Computed values

ZnO (space group F-43m), at 1.5 GPa
functional: GGA-PBEsol
lattice constant a: 4.536 Å
density: 5.792 g/cm³
mean distance to the nearest neighbour: 1.964 Å
shortest distance from Zn to its first shell of neighbours: 1.964 Å
longest distance from Zn to its first shell of neighbours: 1.964 Å
change in volume: -0.980 %
experiment: ZnO (hexagonal, P63mc) at ambient pressure: density = 5606 kg/m³ (293 K); ZnO (zinc-blende, F-43m) at ambient pressure: a = 4.47 Å

NaInO2 (space group R-3m)
functional: GGA-PBEsol
lattice constant a: 3.239 Å
lattice constant c: 16.39 Å
density: 5.680 g/cm³
mean distance to the nearest neighbour: 2.263 Å
shortest distance from O to its first shell of neighbours: 2.204 Å
longest distance from O to its first shell of neighbours: 2.439 Å
experiment: a = 3.235 Å (rhombohedral delafossite, hexagonal setting)

wurtzite zinc sulfide (space group #186), 7.5 GPa
functional: GGA-PBEsol
lattice constant a: 3.680 Å
lattice constant c: 6.060 Å
density: 4.553 g/cm³
mean distance to the nearest neighbour: 2.260 Å
shortest distance from Zn to its first shell of neighbours: 2.260 Å
longest distance from Zn to its first shell of neighbours: 2.260 Å
experiment: ZnS (2H wurtzite, P63mc) at ambient pressure: a = 3.823, c = 6.256 Å (pure end member of linear composition fit); ZnS (wurtzite 2H, P63mc) at ambient pressure: density = 4.09 g/cm³ (X-ray density)

ordered Si0.5Sn0.5 (space group #187), +1.5% isotropic strain within the (0001) plane
functional: r²SCAN
lattice constant a: 4.296 Å
lattice constant c: 6.964 Å
density: 4.381 g/cm³
mean distance to the nearest neighbour: 2.502 Å
shortest distance from Sn to its first shell of neighbours: 2.629 Å
longest distance from Sn to its first shell of neighbours: 2.846 Å

α-germanium telluride, -1% isotropic strain within the (0001) plane
functional: GGA-PBEsol
lattice constant a: 4.118 Å
lattice constant c: 10.57 Å
density: 6.424 g/cm³
mean distance to the nearest neighbour: 2.814 Å
shortest distance from Ge to its first shell of neighbours: 2.814 Å
longest distance from Ge to its first shell of neighbours: 3.119 Å
experiment: unstrained GeTe (R3m): density = 6.19 g/cm³ (298 K); unstrained GeTe (rhombohedral, R3m): a = 4.17, c = 10.66 Å

BeZnS2 (space group R3m), +1% uniaxial strain along [0001]
functional: GGA-PBEsol
lattice constant a: 3.599 Å
lattice constant c: 17.94 Å
density: 3.428 g/cm³
mean distance to the nearest neighbour: 2.158 Å
shortest distance from Be to its first shell of neighbours: 2.090 Å
longest distance from Be to its first shell of neighbours: 2.178 Å

ZrTiN2 (space group R-3m)
functional: GGA-PBEsol
lattice constant a: 3.108 Å
lattice constant c: 15.17 Å
density: 6.562 g/cm³
mean distance to the nearest neighbour: 2.171 Å

lithium zinc nitride (space group #216), 10 GPa
functional: GGA-PBEsol
lattice constant a: 4.742 Å
density: 5.377 g/cm³
mean distance to the nearest neighbour: 2.053 Å
shortest distance from Li to its first shell of neighbours: 2.053 Å
longest distance from Li to its first shell of neighbours: 2.053 Å
change in volume: -6.332 %
experiment: LiZnN (antifluorite type, F-43m) at ambient pressure: density = 4.61 g/cm³; LiZnN (C1_b, F-43m) at ambient pressure: a = 4.877 Å (ordered)

w-boron nitride (space group #186), 5 GPa
functional: GGA-PBEsol
lattice constant a: 2.531 Å
lattice constant c: 4.188 Å
density: 3.546 g/cm³
mean distance to the nearest neighbour: 1.553 Å
shortest distance from B to its first shell of neighbours: 1.553 Å
longest distance from B to its first shell of neighbours: 1.568 Å
experiment: BN (wurtzite, P63mc) at ambient pressure: a = 2.553, c = 4.228 Å (XRD), density = 3.49 g/cm³ (296 K)

zinc blende Si0.5Ge0.5, 1.5 GPa
functional: GGA-PBEsol
lattice constant a: 5.525 Å
density: 3.967 g/cm³
mean distance to the nearest neighbour: 2.392 Å
shortest distance from Si to its first shell of neighbours: 2.392 Å
longest distance from Si to its first shell of neighbours: 2.392 Å
change in volume: -1.744 %

ordered Ga0.5Al0.5N (space group #160)
functional: GGA-PBEsol
lattice constant a: 3.138 Å
lattice constant c: 15.37 Å
density: 4.741 g/cm³
mean distance to the nearest neighbour: 1.905 Å

MgO (space group Fm-3m), at 3 GPa
functional: GGA-PBEsol
lattice constant a: 4.191 Å
density: 3.637 g/cm³
mean distance to the nearest neighbour: 2.095 Å
shortest distance from O to its first shell of neighbours: 2.095 Å
longest distance from O to its first shell of neighbours: 2.095 Å
change in volume: -1.819 %
experiment: MgO (fcc, Fm-3m) at ambient pressure: a = 4.2 Å; MgO (magnesia, Fm-3m) at ambient pressure: density = 3.58 g/cm³